Simulation summary

| Compound | Space group | Case | lab value | Method | Remark | Result |
|---|---|---|---|---|---|---|
| cubic vanadium nitride | - | - | VN (Fm-3m): bulk modulus 267.7 GPa (film, from elastic constants measured by line-focus acoustic microscopy) | GFN1-xTB (tight binding) | - | bulk modulus 163 GPa |
| Cs2CuBiI6 | P4/mmm, no. 123 | - | - | PBEsol | - | formation energy per atom -0.94 eV atom⁻¹ |
| MgZn5O6 | Cm, no. 8 | - | - | PBE | - | formation energy per atom -1.64 eV atom⁻¹ |
| FeSi-type OsSi | P213 | - | - | PBE | - | lowest zone-centre optic mode frequency (negative when imaginary) 122.6 cm^-1 |
| Sr3HfTiO7 | I4mm | +1.2% biaxial strain in the (001) plane | - | PBEsol | - | average volume per atom 13.9 Å³/atom |
| NiIBr | - | sheet | - | PBEsol+U | doubtful | valence band maximum below the vacuum level 5.33 eV |
| willemite-II silicon nitride | - | - | Si3N4 (amorphous): band gap 5.0 eV (stoichiometric) | PBEsol | - | calculated energy gap 3.95 eV |
| PdCo | R-3m, no. 166 | - | PdCo (alloy, Fm-3m): ordered moment 2 μB (for Co, neutron diffuse scattering) | revTPSS | not the ground state | N(E) within ~0.4 eV of EF 1.464 states/eV per atom; highest spin magnetic moment among all atomic sites 1.908 μ_B |
| Ba3Bi2O6 | I4/mmm, no. 139 | - | - | PBEsol | - | conduction-band effective mass 0.61 m_0 |
| Sm2FeAl6P4 | R-3m, no. 166 | - | - | PBE | - | lattice parameter a 4.081 Å; cell length c 50.51 Å |
| Sr2NiTeO6 | I4/m | - | - | r²SCAN+rVV10 | not the ground state | highest spin magnetic moment among all atomic sites 1.672 μ_B |
| Al7Te10 | R32, no. 155 | - | - | LDA | - | directional harmonic mean hole mass ⟨1/mh*⟩⁻¹ 2.510 m_0 |
| Rh2Ni3Al10 | P4/mmm, no. 123 | +4.5% (001) biaxial strain, out-of-plane dimension fixed | - | PBE | - | N(E) within ~0.4 eV of EF 0.440 states/eV per atom; strain energy per atom 45.66 meV per atom; average in-plane stress (tensile positive) 9.287 GPa |
| In2GaSb3 | Imm2 | - | - | PBEsol | - | average volume per atom 32.3 Å³/atom |
| MgCdHgSe3 | P3m1, no. 156 | - | - | PBEsol+D3(BJ) | - | average volume per atom 26.9 Å³/atom |
| InAlB2N4 | Pm, no. 6 | biaxially strained by +3% in the (010) plane | - | PET-OMat-S (machine-learned potential) | - | average volume per atom 11.0 Å³/atom |
| Cd5ZnS6 | P3m1, no. 156 | biaxially strained by +0.5% in the (0001) plane | - | HSE06 | - | calculated energy gap 2.36 eV |
| ScGaAl2N4 | Pm, no. 6 | biaxially strained by +4.5% in the (010) plane | - | PBE | - | calculated energy gap 2.57 eV |
| PbSi2CGe2 | P3m1, no. 156 | - | - | LDA | doubtful: the cells may differ in a second way, such as a distortion that only some of them made, so their differences needn't come from the stated change | N(E) within ~0.2 eV of EF 0.325 states/eV per atom |
| demicheleite-(Br) (bismuth sulfobromide) | - | [010] axis strained uniaxially by +1.2% | unstrained BiSBr (Pnma): volume 26.00 Å³/atom (diffraction) | PBE+D3(BJ) | - | average volume per atom 26.9 Å³/atom |
| NbCu | R-3m, no. 166 | - | - | SCAN | doubtful: it includes the strain energy of another functional's geometry | formation energy per atom 0.27 eV atom⁻¹ |
| Ti5C2N3 | I4/mmm, no. 139 | - | - | optB86b-vdW | - | N(E) within ~0.2 eV of EF 0.340 states/eV per atom |
| Ta3Ag | Pm-3m | - | - | PET-OMat-S (machine-learned potential) | without LO-TO splitting | highest Γ-point phonon frequency 177 cm^-1 |
| AlSi2TaO8 | I-4m2 | - | - | LDA | without LO-TO splitting | highest Γ-point phonon frequency 1081 cm^-1 |